rev-vdW-DF2 predicts that Mo3TaSSe7 (Pm) has a mean atomic volume of 20.5 Å^3/atom.

HSE06 gives Ga2As2Se3Te3 (P2/m) a mean atomic volume of 26.0 Å^3/atom.

LDA predicts that intermetallic Ti3Cu4 (I4/mmm) has an electronic DOS in a window of about ±0.2 eV centered on the Fermi energy of 0.621 states/eV per atom and a maximum spin magnetic moment on a single atom of 0.059 Bohr magnetons. Experiment gives it an ordered moment of 0.17 μB (single crystal, for Ti, 5 K, single-crystal neutron diffraction).

PBEsol predicts that cubic spinel Fe2CoO4 (at 1.5 GPa) (remark: doubtful: two programs disagree under PBEsol) has an electronic DOS in a window of about ±0.4 eV centered on the Fermi energy of 0.798 states/eV per atom and a near-EF spin polarization of -92.91 %.

PBEsol gives YLuAl2O6 (yttrium lutetium aluminum oxide) (P-3m1) a formation enthalpy of -3.35 eV per atom.

LDA predicts that intermetallic NbCoNiAl (F-43m) (-1.5% biaxial strain in the (001) plane) (remark: doubtful) has a mean atomic volume of 12.4 Å^3/atom.

SevenNet-l3i5 (machine-learned potential) gives VTaNbN3 (vanadium tantalum niobium nitride) (P3m1) (at 3 GPa) a mean atomic volume of 10.1 Å^3/atom.

PET-OMat-S (machine-learned potential) predicts that tetrataenite (NiFe) (-2.4% uniaxial strain along [001]) has a total energy per atom referenced to zero strain of 3.194 meV per atom and a σ (uniaxial, tension positive) of -3.691 GPa.

LDA predicts that BiGaO3 (bismuth gallium oxide) (P4mm) has a harmonic average of the effective mass of holes over crystal directions of 0.666 m₀.

r²SCAN predicts that MnBSn (P21/m) has a calculated density of 7.888 g/cc, an avg. NN distance rNN of 2.093 Å, a unit-cell edge length a of 4.585 Å, a lattice parameter b of 3.088 Å, a c of 5.540 Å and a conventional unit cell angle β of 98.06 °.

r²SCAN gives B11 AgTi (P4/nmm) (-1.6% uniaxial strain along [110]) a unit-cell edge length a of 2.888 Å, a c of 8.194 Å, a calculated density of 7.572 g/cc, an avg. NN distance rNN of 2.828 Å, a smallest first-neighbour distance of titanium of 2.769 Å and a first-shell Ti bond distance (max.) of 2.950 Å. Measurements on unstrained AgTi (P4/nmm) find a = 2.903 Å.

LDA gives LiSeAsS (Cm) a mean atomic volume of 18.9 Å^3/atom.

PET-MAD-S 1.6 (machine-learned potential) predicts that CsMgAlP2 (C2/m) has a mean atomic volume of 27.5 Å^3/atom.

r²SCAN+rVV10 predicts that TaCoNiAl5 (Pmm2) has an electronic DOS in a window of about ±0.2 eV centered on the Fermi energy of 0.438 states/eV per atom.

r²SCAN predicts that Cu2MnSnS4 (copper manganese tin sulfide) (Aem2) has a calculated density of 4.353 g/cc, an avg. NN distance rNN of 2.307 Å, a unit-cell edge length a of 7.702 Å, a lattice parameter b of 7.851 Å, a c of 10.83 Å and a mean distance between the manganese site and the 4 closest atoms of 2.412 Å. In experiments on Cu2MnSnS4 (tetragonal, I-42m), the density is 4.343 g/cm³ (X-ray density).

PBEsol gives LaMoN3 (lanthanum molybdenum nitride) (P21/m) (-2% biaxial strain in the (001) plane) an average electron effective mass of 0.71 m₀.

PBEsol predicts that intermetallic Fe2MnNi (Fm-3m) (on the lattice of Fe2MnPt) has a total magnetic moment per atom of 2.14 μB per atom.

PBEsol gives Rb2Sn2O3 (rubidium tin oxide) (R-3m) (+1.2% shear strain between [1-100] and [0001]) a calculated band-gap energy of 0.94 eV.

MS2 predicts that Cu2O (Pn-3m) (+4.5% shear strain between [110] and [001]) has a calculated Eg (direct) of 0.595 eV. When unstrained Cu2O (cuprite, Pn-3m) is measured, the band gap is 2.1 eV.

r²SCAN gives Cr2TaWN4 (chromium tantalum tungsten nitride) (P3m1) (remark: doubtful: the average over energy may be far from the value at the Fermi level itself, and can even change the other way) an electronic DOS in a window of about ±0.2 eV centered on the Fermi energy of 0.390 states/eV per atom.

HSE06 gives Sr2Cu2SnGe3 (strontium copper tin germanide) (Amm2) (remark: doubtful: it includes the strain energy of another functional's geometry) a formation enthalpy of -0.40 eV per atom.

r²SCAN predicts that NaBiSn2O6 (sodium bismuth tin oxide) (P4/mmm) has a formation enthalpy of -1.62 eV per atom.

SCAN gives AgCO3 (R-3c) (+1% biaxial strain in the (0001) plane) an electronic DOS in a window of about ±0.2 eV centered on the Fermi energy of 0.488 states/eV per atom.

LAK predicts that Ba2AgCd4Al3 (P-4m2) (remark: doubtful: it includes the strain energy of another functional's geometry) has a formation enthalpy of -0.16 eV per atom.